Calculated properties

At the PBE+D3(BJ) level, trigonal Mo₂ReS₅Se (P3m1) (+3.6% [1-100]/[0001] shear strain) shows a magnetic moment per atom of 0.06 μ_B/atom.

At the PBEsol level, trigonal ordered Si₀.₅Ge₀.₅ (P3m1) (+3.6% equibiaxial strain in (0001)) shows an average volume per atom of 22.7 Å³ per atom.

At the WC level, rhombohedral ZrMoN₂ (R-3m) shows a density of states within about 0.2 eV of the Fermi energy of 0.532 states/eV per atom.

According to r²SCAN, InBAs2 (R3m) (on the lattice of InBP2) has an average nearest-neighbor distance of 2.152 Å and a first-shell ⟨d⟩ at the As site of 2.140 Å.

At the PBEsol level, monoclinic MnCo₂NiB₄ (Pm) shows an average volume per atom of 7.7 Å³ per atom.

According to PBE, orthorhombic FeCo₂Ni₄Au (Pmm2) has a magnetic moment per atom of 1.04 μ_B/atom.

At the PBE+D3(BJ) level, trigonal Te (P3121) shows a compression modulus of 37 GPa. Experiment gives Te (P3121) a bulk modulus of 23.3 GPa (298 K).

At the PBEsol+U level, cubic perovskite MgTiO₃ (under 8 GPa) (remark: without LO-TO splitting) shows an ω_max(Γ) of 752 cm⁻¹. When MgTiO3 (R-3) at ambient pressure is measured, the highest zone-centre phonon is 714 cm⁻¹ (powder, 293 K, Raman spectroscopy).

According to PBE, orthorhombic ordered PbS₀.₅Te₀.₅ (Pmm2) (-1.5% equibiaxial strain in (100)) (remark: doubtful) has a hole eff. mass (directional harmonic avg.) of 0.200 m_e.

According to PBE+D3, orthorhombic Ge₂N₂O (Imm2) (-3% strain applied along the [010] axis) has an E_strained − E_unstrained of 5.679 meV atom⁻¹ and a uniaxial tensile stress (negative in compression) of -4.327 GPa.

At the PBE+D3(BJ) level, cubic CsO₄Cl (-1% strain applied along the [110] axis) (remark: doubtful) shows a hole eff. mass (directional harmonic avg.) of 4.185 m_e.

According to r2SCAN+D3(BJ), orthorhombic Ba2SiO4 (Pnma) (at 6 GPa) has an electron band mass of 0.64 m_e.

At the LDA level, SnSi2Ge3 (I-4m2) (-0.75% biaxial strain in the (001) plane) shows an E_strained − E_unstrained of 1.087 meV atom⁻¹ and an average in-plane stress (tensile positive) of -1.006 GPa.

According to PET-OMat-S (machine-learned potential), rhombohedral ordered InP₀.₅Sb₀.₅ (R-3m) has a shear modulus (VRH average) of 18.59 GPa, a polycrystalline Young's modulus (Hill) of 49.62 GPa, an elastic stiffness coefficient c11 of 81.94 GPa, an elastic stiffness coefficient c12 of 37.58 GPa, an elastic stiffness coefficient c13 of 36.62 GPa and an elastic stiffness coefficient c33 of 66.86 GPa.

According to PBE, tetragonal HgIn₂S₄ (P-42m) has a compression modulus of 31 GPa.

According to r2SCAN+SOC, hexagonal ZrReS₄ (P-6m2) (+1% equibiaxial strain in (0001)) has a density of states within about 0.2 eV of the Fermi energy of 0.517 states/eV per atom.

At the PBEsol level, trigonal Mg₂ZnO₃ (P-3m1) (+1% equibiaxial strain in (0001)) shows a min. optical phonon freq. at Γ (imag. as negative) of 138.1 cm⁻¹, an average high-frequency dielectric constant of 3.751, a polarization-averaged long-wavelength refractive index of 1.937 and a birefringence (ne − no) of -0.029.

According to PBEsol, orthorhombic GeSi₂O₆ (C222) (under 9 GPa) has an average volume per atom of 13.8 Å³ per atom.

According to PBEsol, rhombohedral CoF₃ (R-3c) has a magnetic moment per atom of 0.51 μ_B/atom.

At the GFN1-xTB (tight binding) level, monoclinic ordered Ge₀.₅Si₂.₅N₄ (Pm) ((001) biaxial strain, ε∥ = +3%, ε⊥ = 0) shows an electron band mass of 0.97 m_e.

According to PBEsol, orthorhombic ordered Hf₀.₅Ti₀.₅Si (Pmc2₁) (-2.4% strain applied along the [100] axis) has a longest Hf bond length in the first coordination shell of 2.865 Å and an average strain perpendicular to the loading direction of 0.763 %.

According to PBEsol, orthorhombic Mg₂ScTa (Pmm2) (+2% equibiaxial strain in (001)) has an average volume per atom of 20.6 Å³ per atom.

According to MACE-MPA-0 (machine-learned potential), trigonal HfTa₃C₂P₂ (P3m1) has a formation energy from the elements of -0.59 eV per atom.

According to r²SCAN, trigonal Cd₃Se₂Te (P3m1) (+3% equibiaxial strain in (0001)) has a lattice constant a of 4.571 Å, a cell parameter along the c axis of 10.60 Å, a calculated density of 5.394 g/cm³, an average nearest-neighbor distance of 2.701 Å, a minimum first-shell distance around Cd of 2.659 Å and a longest Cd bond length in the first coordination shell of 2.842 Å.

At the PBE level, orthorhombic SnSi₂CGe₂ (Imm2) (-1.2% equibiaxial strain in (010)) shows an average volume per atom of 19.2 Å³ per atom.

According to r²SCAN, In2GaSe3 (Immm) (on the lattice of In2GaTe3) has a density of states within about 0.2 eV of the Fermi energy of 0.321 states/eV per atom.

According to PBEsol, cubic ordered In₀.₇₅Sc₀.₂₅N (P-43m) (with the lattice vectors of Y₃ScN₄) has a calculated minimum vertical band gap of 0.704 eV.

At the PBEsol level, monoclinic Ge₂HfN₄ (Pm) shows a calculated density of 6.587 g/cm³, an average nearest-neighbor distance of 1.868 Å, a cell length b of 3.188 Å, a cell parameter along the c axis of 8.278 Å, a ∠(a, c) of the conventional cell of 116.5 deg and a ⟨d⟩ from the Hf site to its 4 NNs of 2.012 Å.

According to PET-OMAD-S (machine-learned potential), Ga3NPAs (P3m1) has a shear modulus (VRH average) of 42.38 GPa, a polycrystalline Young's modulus (Hill) of 109.7 GPa, an elastic stiffness coefficient c11 of 142.4 GPa, an elastic stiffness coefficient c12 of 61.07 GPa, an elastic stiffness coefficient c13 of 50.44 GPa and an elastic stiffness coefficient c33 of 192.0 GPa.

According to rSCAN, orthorhombic GeRuSe₄ (Cmmm) (under 2 GPa) has a density of states within about 0.2 eV of the Fermi energy of 0.713 states/eV per atom.

At the PBEsol level, orthorhombic MnFe₂Co (Pmmm) (-0.75% strain applied along the [100] axis) shows a magnetic moment per atom of 2.01 μ_B/atom.

At the PET-MAD-S 1.6 (machine-learned potential) level, monoclinic Zr₃NbMo₂N₆ (Cm) (-1% equibiaxial strain in (010)) shows an average volume per atom of 11.3 Å³ per atom.